DFT results

Task: estimate the DFT-PBEsol result for Al$_{4}$InP$_{2}$As$_{3}$ (No. 160).
Answer: length of lattice vector a 4.009 angstrom, c-axis lattice parameter 49.29 angstrom, mass density 3.700 g/cm^3, mean NN distance 2.435 angstrom, shortest bond length from P to its first coordination sphere 2.373 angstrom and longest P bond length in the first coordination shell 2.543 angstrom

Q: What does DFT-r2SCAN give for ordered AlP$_{0.5}$Sb$_{0.5}$ (No. 123)?
A: The length of lattice vector a is 3.848 angstrom, the c-axis lattice parameter is 5.415 angstrom, the mass density is 4.280 g/cm^3 and the mean NN distance is 2.707 angstrom.

Task: estimate the DFT-PBE result for AlNbB$_{4}$ (No. 47) (+2.4% (100) biaxial strain).
Answer: length of lattice vector a 3.017 angstrom, lattice parameter b 3.390 angstrom, c-axis lattice parameter 5.410 angstrom, mass density 4.895 g/cm^3, mean NN distance 1.986 angstrom and shortest bond length from B to its first coordination sphere 1.758 angstrom

Q: What does DFT-PBEsol give for SnZrPb$_{2}$O$_{6}$ (No. 99) (+0.5% (110) biaxial strain)?
A: The length of lattice vector a is 4.123 angstrom, the c-axis lattice parameter is 8.335 angstrom, the mass density is 8.442 g/cm^3, the mean NN distance is 2.144 angstrom, the shortest bond length from Pb to its first coordination sphere is 2.541 angstrom and the longest Pb bond length in the first coordination shell is 2.580 angstrom.

Q: What does PBE+U give for Co$_{7}$Mn$_{4}$Gd$_{3}$B$_{4}$ (No. 65)?
A: The length of lattice vector a is 5.138 angstrom, the lattice parameter b is 8.764 angstrom and the c-axis lattice parameter is 9.987 angstrom.

Task: estimate the DFT-r2SCAN result for ordered Hf$_{0.5}$Zr$_{0.5}$O$_{2}$ (No. 59) (+1.5% (001) biaxial strain).
Answer: length of lattice vector a 3.635 angstrom, lattice parameter b 3.636 angstrom, c-axis lattice parameter 10.34 angstrom, mass density 8.110 g/cm^3, mean NN distance 2.079 angstrom and shortest bond length from O to its first coordination sphere 2.073 angstrom

Task: estimate the DFT-PBE result for Co$_{2}$Y$_{9}$As$_{4}$ (No. 127).
Answer: length of lattice vector a 13.22 angstrom and c-axis lattice parameter 4.019 angstrom

Q: What does DFT (LDA) give for Ga$_{3}$P$_{2}$As (No. 156) (under uniaxial strain of +1.5% in the [0001] direction)?
A: The length of lattice vector a is 3.851 angstrom, the c-axis lattice parameter is 9.602 angstrom, the mass density is 4.660 g/cm^3, the mean NN distance is 2.361 angstrom, the shortest bond length from As to its first coordination sphere is 2.393 angstrom and the longest As bond length in the first coordination shell is 2.443 angstrom.

Task: estimate the DFT-PBE result for Bi$_{2}$LuO$_{4}$Cl (No. 123).
Answer: length of lattice vector a 3.855 angstrom, c-axis lattice parameter 9.041 angstrom, mass density 8.557 g/cm^3, mean NN distance 2.400 angstrom, shortest bond length from Lu to its first coordination sphere 2.346 angstrom and longest Lu bond length in the first coordination shell 2.346 angstrom
In experiments on it, a = 3.823, c = 8.856 Å (diffraction).

Task: estimate the DFT-PBE result for BST 50/50 (BaSrTi$_{2}$O$_{6}$) (No. 123) (at a pressure of 6 GPa).
Answer: length of lattice vector a 5.578 angstrom, c-axis lattice parameter 3.938 angstrom, mass density 5.646 g/cm^3, mean NN distance 2.132 angstrom, shortest bond length from Ti to its first coordination sphere 1.969 angstrom and longest Ti bond length in the first coordination shell 1.972 angstrom

Q: What does DFT-PBE give for Sr2TiNbO6 (P4/mmm) (-3% biaxial strain in the (001) plane)?
A: The length of lattice vector a is 3.887 angstrom, the c-axis lattice parameter is 8.157 angstrom, the mass density is 5.551 g/cm^3, the mean NN distance is 2.117 angstrom, the shortest bond length from Nb to its first coordination sphere is 1.943 angstrom and the longest Nb bond length in the first coordination shell is 2.046 angstrom.

Q: What does DFT-PBE give for BaCaHf2O6 (P4/mmm) (at 3 GPa)?
A: The length of lattice vector a is 5.839 angstrom, the c-axis lattice parameter is 4.123 angstrom, the mass density is 7.447 g/cm^3 and the mean NN distance is 2.231 angstrom.

Task: estimate the DFT-r2SCAN result for In2GaAl2P5 (R3m) (+3.6% uniaxial strain along [1-100]).
Answer: length of lattice vector a 4.086 angstrom, c-axis lattice parameter 48.64 angstrom, mass density 3.686 g/cm^3, mean NN distance 2.403 angstrom, shortest bond length from Al to its first coordination sphere 2.357 angstrom and longest Al bond length in the first coordination shell 2.463 angstrom

Task: estimate the PBE+D3(BJ) result for ordered WS$_{0.5}$Se$_{1.5}$ (No. 156) (+0.75% (0001) biaxial strain).
Answer: length of lattice vector a 3.272 angstrom, c-axis lattice parameter 12.59 angstrom, mass density 9.058 g/cm^3, mean NN distance 2.499 angstrom, shortest bond length from S to its first coordination sphere 2.425 angstrom and longest S bond length in the first coordination shell 2.425 angstrom

Q: What does DFT-PBE give for L10 iron platinum (-0.8% (001) biaxial strain)?
A: The length of lattice vector a is 2.702 angstrom, the c-axis lattice parameter is 3.799 angstrom, the mass density is 15.02 g/cm^3, the mean NN distance is 2.694 angstrom, the shortest bond length from Fe to its first coordination sphere is 2.694 angstrom and the longest Fe bond length in the first coordination shell is 2.702 angstrom.
In the lab, unstrained FePt (P4/mmm) shows a = 2.722, c = 3.7 Å (diffraction). In the lab, unstrained FePt (tetraferroplatinum, P4/mmm) shows a density of 15.07 g/cm³.

Task: estimate the DFT-PBEsol result for CoTiSi (No. 189) (under uniaxial strain of -2% in the [1$\bar{1}$00] direction).
Answer: length of lattice vector a 5.872 angstrom, c-axis lattice parameter 3.710 angstrom, mass density 5.994 g/cm^3, mean NN distance 2.372 angstrom, shortest bond length from Si to its first coordination sphere 2.272 angstrom and longest Si bond length in the first coordination shell 2.594 angstrom

Q: What does DFT-r2SCAN give for Ga4B2N3Sb3 (Cm)?
A: The length of lattice vector a is 18.30 angstrom, the lattice parameter b is 3.025 angstrom, the c-axis lattice parameter is 7.383 angstrom, the mass density is 5.763 g/cm^3, the mean NN distance is 2.009 angstrom and the conventional unit-cell parameter β is 93.32 degrees.

Q: What does DFT-PBEsol give for WN (P63mc) (+3% biaxial strain in the (0001) plane)?
A: The length of lattice vector a is 2.973 angstrom, the c-axis lattice parameter is 6.273 angstrom, the mass density is 13.68 g/cm^3, the mean NN distance is 1.976 angstrom, the shortest bond length from N to its first coordination sphere is 1.976 angstrom and the longest N bond length in the first coordination shell is 2.072 angstrom.
Measurements on unstrained WN (phase not stated) find a density of 15940 kg/m³, or 15.94 g/cm³.

Task: estimate the DFT-PBEsol result for Hf2NiCu (Amm2) (-1% biaxial strain in the (001) plane).
Answer: length of lattice vector a 4.025 angstrom, lattice parameter b 3.194 angstrom, c-axis lattice parameter 9.910 angstrom, mass density 12.49 g/cm^3, mean NN distance 2.596 angstrom and shortest bond length from Cu to its first coordination sphere 2.540 angstrom

Q: What does DFT-PBEsol give for PdPtSi$_{2}$ (No. 11)?
A: The length of lattice vector a is 5.543 angstrom, the lattice parameter b is 3.554 angstrom, the c-axis lattice parameter is 5.978 angstrom, the mass density is 10.09 g/cm^3, the mean NN distance is 2.424 angstrom and the conventional unit-cell parameter β is 90.12 degrees.

Q: What does DFT-PBEsol give for Cd$_{2}$PbS$_{3}$ (No. 44)?
A: The length of lattice vector a is 4.183 angstrom, the lattice parameter b is 13.13 angstrom, the c-axis lattice parameter is 6.017 angstrom, the mass density is 5.310 g/cm^3 and the mean NN distance is 2.562 angstrom.

Task: estimate the DFT-PBEsol result for Sn$_{3}$GeSi$_{2}$N$_{8}$ (No. 6) (+1.5% (010) biaxial strain).
Answer: length of lattice vector a 8.371 angstrom, lattice parameter b 3.159 angstrom, c-axis lattice parameter 8.428 angstrom, mass density 5.072 g/cm^3, mean NN distance 1.852 angstrom and shortest bond length from N to its first coordination sphere 1.749 angstrom

Task: estimate the DFT-PBE result for Zr$_{2}$TiHfO$_{8}$ (No. 121) (-0.75% (110) biaxial strain).
Answer: length of lattice vector a 5.068 angstrom, c-axis lattice parameter 10.43 angstrom, mass density 6.653 g/cm^3, mean NN distance 1.989 angstrom, shortest bond length from O to its first coordination sphere 1.854 angstrom and longest O bond length in the first coordination shell 2.212 angstrom

Q: What does DFT-PBE give for Mo$_{2}$TiC$_{3}$ (No. 187)?
A: The length of lattice vector a is 2.944 angstrom, the c-axis lattice parameter is 16.77 angstrom, the mass density is 7.277 g/cm^3, the mean NN distance is 2.178 angstrom, the shortest bond length from Mo to its first coordination sphere is 2.155 angstrom and the longest Mo bond length in the first coordination shell is 2.223 angstrom.

Task: estimate the DFT-PBEsol result for ordered In$_{0.4}$Ga$_{0.6}$Sb (No. 119) (+0.8% (001) biaxial strain).
Answer: length of lattice vector a 4.470 angstrom, c-axis lattice parameter 31.09 angstrom, mass density 5.600 g/cm^3, mean NN distance 2.710 angstrom, shortest bond length from Sb to its first coordination sphere 2.672 angstrom and longest Sb bond length in the first coordination shell 2.798 angstrom

Task: estimate the DFT-PBE result for ordered In$_{0.5}$Ga$_{0.5}$As (No. 8) (under uniaxial strain of -1.2% in the [100] direction).
Answer: length of lattice vector a 21.70 angstrom, lattice parameter b 4.243 angstrom, c-axis lattice parameter 7.305 angstrom, mass density 5.235 g/cm^3, mean NN distance 2.530 angstrom and shortest bond length from As to its first coordination sphere 2.463 angstrom

Q: What does DFT-PBEsol give for TaFeO$_{2}$Se$_{2}$ (No. 10) (under uniaxial strain of -0.75% in the [001] direction)?
A: The length of lattice vector a is 5.650 angstrom, the lattice parameter b is 3.077 angstrom, the c-axis lattice parameter is 5.588 angstrom, the mass density is 7.567 g/cm^3, the mean NN distance is 2.165 angstrom and the shortest bond length from Fe to its first coordination sphere is 2.131 angstrom.

Q: What does DFT-PBEsol give for ordered In$_{0.4}$Al$_{0.6}$As (No. 119)?
A: The length of lattice vector a is 4.132 angstrom, the c-axis lattice parameter is 29.16 angstrom, the mass density is 4.572 g/cm^3, the mean NN distance is 2.501 angstrom, the shortest bond length from Al to its first coordination sphere is 2.471 angstrom and the longest Al bond length in the first coordination shell is 2.483 angstrom.

Task: estimate the rev-vdW-DF2 result for BiGa$_{2}$Br (No. 187).
Answer: length of lattice vector a 3.786 angstrom, c-axis lattice parameter 20.11 angstrom, mass density 5.696 g/cm^3 and mean NN distance 2.716 angstrom

Q: What does DFT-PBE give for CuInH$_{2}$O$_{2}$ (No. 115) (at a pressure of 6 GPa)?
A: The length of lattice vector a is 4.739 angstrom, the c-axis lattice parameter is 2.784 angstrom, the mass density is 5.639 g/cm^3, the mean NN distance is 1.449 angstrom, the shortest bond length from In to its first coordination sphere is 2.376 angstrom and the longest In bond length in the first coordination shell is 2.871 angstrom.

Q: What does DFT-PBE give for NiPdPtRu$_{3}$ (No. 25) (+2% (001) biaxial strain)?
A: The length of lattice vector a is 2.746 angstrom, the lattice parameter b is 3.935 angstrom, the c-axis lattice parameter is 7.890 angstrom, the mass density is 12.92 g/cm^3, the mean NN distance is 2.544 angstrom and the shortest bond length from Pd to its first coordination sphere is 2.566 angstrom.

Task: estimate the DFT-PBE result for Li2MgNi (P-43m).
Answer: length of lattice vector a 6.196 angstrom